Calculated properties

Calculations on ScAlAs2 in P3m1 with PET-OMat-S (machine-learned potential) yield an average volume per atom of 26.2 Å3/atom.
With DFT (r2SCAN), we obtain for K3VF8 in Cmcm a highest spin magnetic moment among all atomic sites of 0.010 Bohr magnetons.
With RPBE, we obtain for MnSe in P63/mmc a highest spin magnetic moment among all atomic sites of 3.964 Bohr magnetons.
With DFT (LDA), we obtain for rutile-type SiO2 a formation enthalpy of -3.16 eV atom⁻¹. When it is measured, the formation enthalpy is -874.4 kJ/mol, or -3.0207 eV/atom (stishovite, 298 K).
Calculations on spinel Si3N4 with DFT (r2SCAN) yield a calculated minimum direct band gap of 3.983 eV. As measured, it has a band gap of 5.05 eV.
With DFT (PBEsol), we obtain for MgCdS2 in I-42d an arithmetic mean of the Voigt and Reuss shear moduli of 17.65 GPa, a modulus of elasticity (Hill average) of 48.18 GPa, a second-order elastic constant C11 of 71.88 GPa, a second-order elastic constant C12 of 52.88 GPa and a second-order elastic constant C13 of 53.35 GPa.
Calculations on a freestanding sheet of WMoSe4 (+1.5% uniaxial strain along a shortest lattice vector) with Stillinger-Weber (force field) yield an E(ε) − E(0) of 2.454 meV per atom and a uniaxial stress as force per unit width (positive for tension) of 1.665 N/m.
With DFT (r2SCAN), we obtain for Sc2Y2AlN5 in R3m a calculated E_gap of 0.51 eV.
With DFT (r2SCAN), we obtain for PdAuPb4 in I422 (-2.4% biaxial strain in the (001) plane) (remark: doubtful) an E(ε) − E(0) of 6.458 meV per atom.
Calculations on 8H-ZnS in P63mc (+1.2% biaxial strain in the (0001) plane) with DFT (r2SCAN) yield an average volume per atom of 19.9 Å3/atom. When unstrained ZnS (8-layer polytype, P63mc) is measured, the volume is 19.71 Å³/atom (diffraction).
Calculations on La7Fe2Zn in P4/mbm with DFT (PBE) yield a highest spin magnetic moment among all atomic sites of 0.290 Bohr magnetons.
With PET-OMat-S (machine-learned potential), we obtain for MnGeSb2TeSe4 in Cm an average volume per atom of 27.3 Å3/atom.
Calculations on cubic perovskite PbTiO3 with AM05 yield a mh* (harmonic average over directions) of 0.419 mₑ.
With PET-OMat-S (machine-learned potential), we obtain for Fe3PtNi in P4mm an arithmetic mean of the Voigt and Reuss shear moduli of 65.25 GPa, a modulus of elasticity (Hill average) of 174.8 GPa, a second-order elastic constant C11 of 277.4 GPa, a second-order elastic constant C12 of 100.2 GPa, a second-order elastic constant C13 of 162.7 GPa and a second-order elastic constant C33 of 224.9 GPa.
Calculations on LaSc3N4 in Cmmm with PBE0 yield a calculated E_gap of 1.38 eV.
Calculations on BaGa2As2 in P21/c (-3% biaxial strain in the (010) plane) with DFT (PBEsol) (remark: doubtful) yield an E(ε) − E(0) of 13.99 meV per atom.
With r²SCAN+rVV10, we obtain for ZrNi5 in F-43m an average volume per atom of 12.0 Å3/atom.
Calculations on η-Cu2In with DFT (LDA) yield a mean density of states in a window of roughly ±0.2 eV centred on EF of 0.207 states/eV per atom.
Calculations on 3C-SiC in F-43m (-1% uniaxial strain along [001]) with vdW-DF-cx (remark: without LO-TO splitting) yield a highest Γ-point phonon frequency of 807 cm-1. In experiments on unstrained SiC (3C (zinc blende), F-43m), the highest zone-centre phonon is 797.5 cm⁻¹ (292 K, FTIR reflectance).
With DFT (PBEsol), we obtain for hcp Re in P63/mmc a mean density of states in a window of roughly ±0.2 eV centred on EF of 0.780 states/eV per atom.
With DFT (PBEsol), we obtain for cubic SrTiO3 in Pm-3m a formation enthalpy of -3.28 eV atom⁻¹. As measured, it has a formation enthalpy of -397 kcal/mol, or -3.44 eV/atom (perovskite, 298 K).
Calculations on MoSn3S8 in R-3m with MACE-MPA-0 (machine-learned potential) yield an arithmetic mean of the Voigt and Reuss shear moduli of 21.88 GPa, a modulus of elasticity (Hill average) of 54.04 GPa, a second-order elastic constant C11 of 70.64 GPa, a second-order elastic constant C12 of 20.43 GPa, a second-order elastic constant C13 of 12.74 GPa and a second-order elastic constant C33 of 72.68 GPa.
Calculations on CuMnVF6 in P42nm with MS2 (remark: doubtful: it includes the strain energy of another functional's geometry) yield a formation enthalpy of -2.34 eV atom⁻¹.
Calculations on NbW3S8 in Pmm2 (+1.2% biaxial strain in the (010) plane) with GFN1-xTB (tight binding) yield a mean density of states in a window of roughly ±0.4 eV centred on EF of 0.312 states/eV per atom, an E(ε) − E(0) of 3.267 meV per atom and an average in-plane stress (tensile positive) of 2.381 GPa.